Simulation summary

LiTlGeF6 (space group F-43m); r²SCAN+rVV10; average volume per atom 13.9 A^3/atom
triclinic C₁₃H₁₆Ru (space group P1̄, No. 2), at 4 gigapascals; r²SCAN+D3(BJ)-ATM; average volume per atom 7.1 A^3/atom; vs experiment: C13H16Ru (P-1) at ambient pressure: volume 8.54 Å³/atom (100 K, diffraction)
RbKH2I4 (space group I422), -1.5% uniaxial strain along [100]; r²SCAN; average volume per atom 36.4 A^3/atom
Cu2Pd2In3Sn (space group Pmm2); r²SCAN; average volume per atom 18.2 A^3/atom
monoclinic C₆H₁₀Br₂N₂Pt (space group P2₁/c, No. 14); PET-MAD-S 1.6+D3(BJ) (machine-learned potential); average volume per atom 11.6 A^3/atom; vs experiment: volume 12.18 Å³/atom (190 K, diffraction)
tetragonal Ni₂SrGe₂ (space group I4/mmm, No. 139); MACE-MPA-0 (machine-learned potential); average volume per atom 18.1 A^3/atom
cadmium dolomite (CdMgC₂O₆); PBEsol; average volume per atom 10.3 A^3/atom; vs experiment: volume 10.30 Å³/atom (diffraction)
CoZrO3 (space group R-3); HSE06; average volume per atom 11.6 A^3/atom
tetragonal tin(II) oxide (space group I4/m, No. 87), (100)-plane biaxial strain: +2.4%; r²SCAN+rVV10; average volume per atom 21.6 A^3/atom; vs experiment: unstrained SnO (P4/nmm): volume 17.46 Å³/atom (diffraction)
monoclinic Sn₂CdMgPb₂Se₆ (space group C2, No. 5); PBEsol; average volume per atom 25.5 A^3/atom
orthorhombic dibismuth triselenide (space group Pnma, No. 62), (001)-plane biaxial strain: -0.75%; r²SCAN; average volume per atom 29.4 A^3/atom; vs experiment: unstrained Bi2Se3 (Pnma): volume 28.11 Å³/atom (diffraction)
monoclinic Hg₄CdZnS₂Se₄ (space group Cm, No. 8), (100)-plane biaxial strain: +4.5%; PET-MAD-S 1.6 (machine-learned potential); average volume per atom 28.2 A^3/atom
tetragonal Sn₇Ir₂Ca (space group I4/mmm, No. 139); r²SCAN+rVV10; average volume per atom 23.1 A^3/atom
orthorhombic Ni₅PdPt (space group Imm2, No. 44); PET-OMat-S (machine-learned potential); average volume per atom 12.3 A^3/atom
trigonal Al₃Ag₅ (space group P3m1, No. 156); HSE06; average volume per atom 17.1 A^3/atom
Ni9Al2Si (space group P4/mmm), at 1.5 GPa; MACE-MPA-0 (machine-learned potential); average volume per atom 11.0 A^3/atom
tetragonal Mo₃Nb₂Ta (space group P4/mmm, No. 123); r²SCAN; average volume per atom 16.7 A^3/atom
cubic TiSc₄Te₃ (space group Pm3̄m, No. 221); GAM (remark: doubtful); average volume per atom 26.2 A^3/atom
orthorhombic CdCu₂GeS₂Te₂ (space group Ama2, No. 40), (100)-plane biaxial strain: +2.4%; MACE-MPA-0 (machine-learned potential); average volume per atom 25.3 A^3/atom
orthorhombic In₅N₂Sb₃ (space group Imm2, No. 44); LDA; average volume per atom 25.0 A^3/atom
NaCl-type molybdenum mononitride; SevenNet-0 (machine-learned potential); average volume per atom 10.3 A^3/atom; vs experiment: MoN (P63mc): volume 10.01 Å³/atom (diffraction)
monoclinic TaCsAs₂O₈ (space group C2/m, No. 12); r²SCAN; average volume per atom 17.9 A^3/atom
orthorhombic AuCuNi₅Ir (space group Immm, No. 71); PBEsol; average volume per atom 11.9 A^3/atom
monoclinic Ga₅P₃As₂ (space group C2, No. 5); SevenNet-0 (machine-learned potential); average volume per atom 21.9 A^3/atom